compound	symmetry	case	method	remark	result	observed
BaAs₂B₂O₇	No. 155	-	PET-OMAD-S (machine-learned potential)	-	single-crystal elastic constant C44 22.49 GPa; isotropic Poisson ratio (VRH) 0.316; polycrystalline longitudinal sound velocity 5.494 km s⁻¹; aggregate shear-wave velocity VS 2.849 km s⁻¹; Debye characteristic temperature from elastic data 404.8 K	-
Ge₃C	No. 166	-	DFT (r2SCAN)	-	single-crystal elastic constant C33 245.7 GPa; single-crystal elastic constant C44 63.35 GPa; isotropic Poisson ratio (VRH) 0.228; hardness (Vickers, empirical estimate) 9.819 GPa; polycrystalline longitudinal sound velocity 5.776 km s⁻¹; aggregate shear-wave velocity VS 3.431 km s⁻¹	-
Ni₂In₃	No. 164	-	LDA (VWN)	-	electronic DOS in a window of about ±0.2 eV centered on the Fermi energy 0.338 states/eV per atom	-
Ga₂Al₅As₂Sb₅	No. 160	+2.4% strain applied along the [0001] axis	r2SCAN+D3(BJ)	-	calculated direct gap Eg,dir 0.640 eV	-
Ag2InBSe4	I-4	-	hybrid DFT (HSE06)	-	calculated direct gap Eg,dir 1.686 eV	-
ScPdNi₄	No. 216	+3% strain applied along the [110] axis	DFT (PBEsol)	-	electronic DOS in a window of about ±0.2 eV centered on the Fermi energy 1.167 states/eV per atom; ΔE vs. the undeformed cell 7.604 meV atom⁻¹; stress along the uniaxial loading direction (positive for tension) 6.320 GPa	-
ScZr₄Zn	No. 65	-	DFT (PBEsol)	-	Debye characteristic temperature from elastic data 261.2 K	-
As2O2Se	I4/mmm	-	DFT (r2SCAN)	-	formation energy from the elements -0.45 eV per atom	-
CuPdAs	No. 129	-	r2SCAN+SOC	-	formation energy from the elements -0.14 eV per atom	-
MgSO₄	No. 82	under uniaxial strain of +1% in the [001] direction, other dimensions fixed	B1WC	-	calculated direct gap Eg,dir 7.404 eV; ΔE vs. the undeformed cell -0.104 meV atom⁻¹; stress along the uniaxial loading direction (positive for tension) 0.241 GPa	-
PdRh₃	No. 187	-	DFT (r2SCAN)	-	density ρ 12.25 g/cm3; mean nearest-neighbor separation 2.673 Å; a 2.712 Å; c lattice constant 8.829 Å; avg. NN distance at the Pd site (12 neighbors) 2.733 Å	-
NbMo₂Se₂Te₄	No. 156	-	r2SCAN+rVV10	-	a 3.513 Å; c lattice constant 21.20 Å; density ρ 6.986 g/cm3; mean nearest-neighbor separation 2.681 Å; smallest first-neighbour distance of selenium 2.613 Å; longest Se bond length in the first coordination shell 2.614 Å	-
MgZnO2	P63mc	at 3 GPa	DSH	-	calculated band gap 4.94 eV	MgZnO2 (alloy, P63mc): band gap 4.5 eV (film)
ordered Hg₀.₆Zn₀.₄Te	No. 119	+2.4% strain applied along the [001] axis	Stillinger-Weber (force field)	-	lowest q = 0 optical phonon frequency ν_opt (minus sign if imaginary) 30.82 cm⁻¹	-
Be₂CuScTe₄	No. 121	-	hybrid DFT (HSE06)	-	me* 0.70 m_0	-
Rb₂CrBr₄	No. 139	-	DFT (PBEsol)	-	cell volume per atom 32.4 A^3/atom	-
Tl₂PdO₂	No. 36	-	DFT-LDA	doubtful: the gap is so narrow that the bands may be crossed or inverted	calculated direct gap Eg,dir 0.770 eV	-
wolframite-type ScTaO4	P2/c	-	hybrid DFT (HSE06)	without LO-TO splitting	maximum zone-center phonon frequency (no LO-TO splitting) 841 cm⁻¹	-
BaTiF6	R-3m	+2.4% uniaxial strain along [11-20], other dimensions held	hybrid DFT (HSE06)	-	calculated direct gap Eg,dir 6.843 eV	-
PbMg₂CdTeSSe₂	No. 1	-	DFT (PBEsol)	-	formation energy from the elements -0.76 eV per atom	-
Bi₃SbS₄Br₄	No. 1	ε_biax = +1.2% in the (100) plane	HSE06+D3(BJ)	-	calculated direct gap Eg,dir 2.383 eV; ΔE vs. the undeformed cell 1.382 meV atom⁻¹; mean in-plane stress σ∥ (positive = tensile) 0.682 GPa	-
MoPt2-type WPt₂	-	-	BLYP	-	lowest q = 0 optical phonon frequency ν_opt (minus sign if imaginary) 92.97 cm⁻¹	-
Zr2CO	P4/mmm	-	DFT (PBEsol)	-	electronic DOS in a window of about ±0.4 eV centered on the Fermi energy 0.351 states/eV per atom; ω_max(Γ) of the simulation cell 555.6 cm⁻¹	-
NiO	No. 166	-2% strain applied along the [11̄00] axis	hybrid DFT (HSE06)	-	cell volume per atom 9.0 A^3/atom	unstrained NiO (Fm-3m): volume 9.11 Å³/atom (diffraction)